Computed values

crystal	symmetry	case	method	remark	result	observed
1T-PtS2	-	shear strain of +4.5% between the [11-20] and [0001] directions	HSE06+D3	doubtful	hole effective mass m_h* harmonically averaged over directions 0.618 mₑ	-
Cd3Pb2SeTe4	No. 107	-	r2SCAN	-	cell volume per atom 30.0 Å³/atom	-
CdAuF5	P-1	-	SevenNet-0 (machine-learned potential)	-	G_H 10.96 GPa; modulus of elasticity (Hill average) 28.05 GPa; Poisson's ratio (Voigt–Reuss–Hill average) 0.280; polycrystalline longitudinal sound velocity 2.567 km s⁻¹; polycrystalline shear wave velocity 1.419 km s⁻¹; Θ_D (elastic) 180.9 K	-
CsRbAgBi	Ama2	-	PET-MAD-S 1.6 (machine-learned potential)	-	E_f -0.42 eV per atom	-
Sn3S4Te2	P3m1	-1% biaxial strain in the (0001) plane	SCAN+rVV10	-	electronic DOS in a window of about ±0.2 eV centered on the Fermi energy 0.284 states/eV per atom; elastic strain energy 1.488 meV per atom; avg. in-plane stress (+ = tension) -1.004 GPa	-
NdPt2SiGe	I4mm	+1.2% shear strain between [001] and [100]	PBEsol	-	spin polarization near the Fermi level 49.99 %; largest local magnetic moment (spin contribution) 3.036 μ_B; elastic strain energy 0.333 meV per atom; stress in shear 0.627 GPa	-
Hg2Mn2MgTe5	No. 8	AFM, alternating (010) planes	BEEF-vdW	-	net magnetic moment μ 0.00 μB/atom	-
Sn2NiMgO6	No. 146	-	optB86b-vdW	-	theoretical bandgap energy 1.26 eV	-
IrCr3	No. 223	biaxial ε_∥ = +1.5%, (001) plane	PET-OMat-S (machine-learned potential)	-	elastic strain energy 7.676 meV per atom; avg. in-plane stress (+ = tension) 6.322 GPa	-
GaZn2AgS4	No. 5	-	N12-SX	-	theoretical bandgap energy 2.52 eV	-
PdCoSi2	No. 99	-	r2SCAN	-	electronic DOS in a window of about ±0.2 eV centered on the Fermi energy 0.459 states/eV per atom; mean Fermi velocity ⟨v_F⟩ 3.795 10⁵ m/s	-
Se2S	P21	at 8 GPa	DD-r2SCANH	-	theoretical smallest direct gap 1.746 eV	-
Ta3Co3Cu4	P3m1	-	LDA	-	electronic DOS in a window of about ±0.2 eV centered on the Fermi energy 1.009 states/eV per atom; spin polarization near the Fermi level -41.03 %; largest local magnetic moment (spin contribution) 1.586 μ_B	-
Ti	R-3m	+1.6% uniaxial strain along [1-100]	GFN1-xTB (tight binding)	-	cell volume per atom 18.4 Å³/atom	unstrained Ti (P63/mmc): volume = 17.66 Å³/atom (diffraction)
SnNi6Ca2C	No. 166	biaxial ε_∥ = +1.2%, (0001) plane	r2SCAN	-	elastic strain energy 2.212 meV per atom; avg. in-plane stress (+ = tension) 1.827 GPa	-
FeTi2N	No. 194	-	TM	doubtful	cell volume per atom 11.6 Å³/atom	-
YTi2N3	I4/mmm	+2% biaxial strain in the (001) plane, other dimensions held	r2SCAN	doubtful: the average over energy may be far from the value at the Fermi level itself, and can even change the other way	electronic DOS in a window of about ±0.2 eV centered on the Fermi energy 0.424 states/eV per atom	-
Mo6Ta	No. 166	-	r2SCAN	-	electronic DOS in a window of about ±0.2 eV centered on the Fermi energy 0.463 states/eV per atom; energy relative to the I4/mmm phase 3.53 meV per atom	-
V4C2SnGe	No. 187	-	r2SCAN	doubtful: the average over energy may be far from the value at the Fermi level itself, and can even change the other way	electronic DOS in a window of about ±0.2 eV centered on the Fermi energy 0.680 states/eV per atom	-
GaIn4Sb2As3	No. 8	-	r2SCAN	-	average of the 4 shortest interatomic distances from the Sb site 2.757 Å	-
HfNi6Ge4	No. 187	-	HSE06	-	theoretical bandgap energy 0.00 eV	-
Hg2MgF6	No. 162	-	HSE06+BSE	-	binding energy of the lowest zero-momentum exciton 1.247 eV; lowest bright exciton energy 3.168 eV; refractive index n at 589 nm with electron-hole interaction 1.771	-
MnCu2SiS3Se	No. 8	-	r2SCAN	-	theoretical density 4.185 g/cm3; mean nearest-neighbour (NN) spacing 2.234 Å; cell parameter a 7.673 Å; lattice parameter b 7.657 Å; unit-cell edge length c 6.435 Å; β (conventional cell) 126.0 deg	-
Ir7Hf	No. 225	-	HSEsol	-	theoretical bandgap energy 0.00 eV	-